Simulation summary

* HfMoC2O8 (space group I-4m2), at 1.5 GPa: PET-OMAD-S (machine-learned potential) volume 9 Å³ per atom
* Mg6PAs3 (space group R-3m): SevenNet-0 (machine-learned potential) bulk modulus 56 GPa
* AgBiPCl, sheet, both in-plane lattice constants changed by +1%: PBEsol strain energy 0.331 meV atom⁻¹, average in-plane stress σ2D (+ tensile, − compressive) 0.034 N/m
* WSSe, sheet, both in-plane lattice constants changed by +3.2%: PBEsol (remark: doubtful) electron affinity (EA) 4.0 eV
* ZnCdSnO3 (space group P4mm): LDA (remark: doubtful: it includes the strain energy of another functional's geometry) E_f -1.1 eV/atom
* HfMoN2 (space group P-6m2): LDA (remark: doubtful: it includes the strain energy of another functional's geometry) E_f -1.5 eV/atom
* Mo4FeCoB4 (space group P4/m), +1% (110) biaxial strain: LDA electronic density of states near the Fermi level (within about 0.2 eV) 0.605 states/eV per atom, spin polarization near EF -12.87 %, maximum spin magnetic moment on a single atom 2.048 μ_B
* Cu2SnWO6 (space group R-3): r2SCAN (remark: doubtful) hole eff. mass (directional harmonic avg.) 4.126 m₀
* Ba2TiTaO6 (space group P4/mmm), -1% (110) biaxial strain: MACE-MPA-0 (machine-learned potential) strain energy 2.598 meV atom⁻¹, direction-averaged in-plane stress σip (positive for tension) -3.096 GPa
* TiBr2, sheet, -1.2% uniaxial strain along a shortest lattice vector: r2SCAN+rVV10 electron affinity (EA) 4.2 eV
* Ni2Si (space group I4/mmm): PBEsol calculated band-gap energy 0.0 eV; vs experiment: Ni2Si (Pnma): band gap 0 eV (metallic, no gap)
* MgZn3SnO6 (space group R3m): PBE calculated band-gap energy 0.2 eV
* Ba4HfO6 (space group R-3c), +1% biaxial strain in the (0001) plane, other dimensions held: PET-OMat-S+D3(BJ) (machine-learned potential) strain energy 2.032 meV atom⁻¹, direction-averaged in-plane stress σip (positive for tension) 1.726 GPa
* TaNbO5 (space group Pm), +2% (010) biaxial strain: PBE cell parameter a 3.944 angstrom, lattice constant b 3.853 angstrom, length of lattice vector c 6.976 angstrom, volumetric mass density 5.763 g/cc, average nearest-neighbor distance ⟨dNN⟩ 1.925 angstrom, min. Nb–1NN distance 1.885 angstrom
* NbCrN2 (space group P-6m2): PET-OMat-S (machine-learned potential) bulk modulus 264 GPa
* Cr6Co16Si7 (space group I4/mmm): PBE volume 11 Å³ per atom
* Al6AsSb5 (space group Cm): MACE-MPA-0 (machine-learned potential) bulk modulus 55 GPa
* Cd3HgSe2Te2 (space group Pmm2): MACE-MPA-0 (machine-learned potential) bulk modulus 36 GPa
* InGaAlSb3 (space group P3m1): PBEsol bulk modulus 49 GPa
* PbFe2ZrO6 (space group R3): SevenNet-l3i5 (machine-learned potential) bulk modulus 122 GPa
* TiTaAl6 (space group Cmmm): PET-MAD-S 1.6 (machine-learned potential) bulk modulus 112 GPa
* TiO2 (space group Pnma), +1% (010) biaxial strain: PET-OMAD-S (machine-learned potential) volume 17 Å³ per atom; vs experiment: unstrained TiO2 (P42/mnm): volume 10.41 Å³/atom (diffraction)
* Pb2TeS (space group P4/mmm): SevenNet-l3i5 (machine-learned potential) volume 32 Å³ per atom
* rock-salt AlSb (space group Fm-3m): r2SCAN+D3(BJ) volume 23 Å³ per atom; vs experiment: AlSb (F-43m): volume 28.86 Å³/atom (diffraction)
* ScGa3O6 (space group R3): PBE volume 11 Å³ per atom
* Nb3WO8 (space group Cmmm), at 3 GPa: r2SCAN cell parameter a 6.967 angstrom, lattice constant b 7.001 angstrom, length of lattice vector c 5.665 angstrom, volumetric mass density 7.098 g/cc, average nearest-neighbor distance ⟨dNN⟩ 1.986 angstrom, min. W–1NN distance 1.921 angstrom
* Au2Bi (space group P6_3/mmc): r2SCAN electronic density of states near the Fermi level (within about 0.2 eV) 0.349 states/eV per atom
* C15 NaPt2: PET-OMat-S (machine-learned potential) bulk modulus 120 GPa
* Ag2Se (space group Cmcm), starting from the Cmcm structure: PBE (remark: doubtful: it relaxed to a cell whose proportions differ from the given one's by over 8%) bulk modulus 23 GPa
* Sr2AlNbO6 (space group P4/mmm): r2SCAN (remark: doubtful) effective mass of electrons 0.44 m₀
* SmMn2Si2 (space group I4/mmm), -1% (001) biaxial strain: PBEsol volume 15 Å³ per atom
* ZrTaTi2Si4 (space group Cmmm): PET-OMAD-S (machine-learned potential) (remark: without LO-TO splitting) ω_max(Γ) 378 1/cm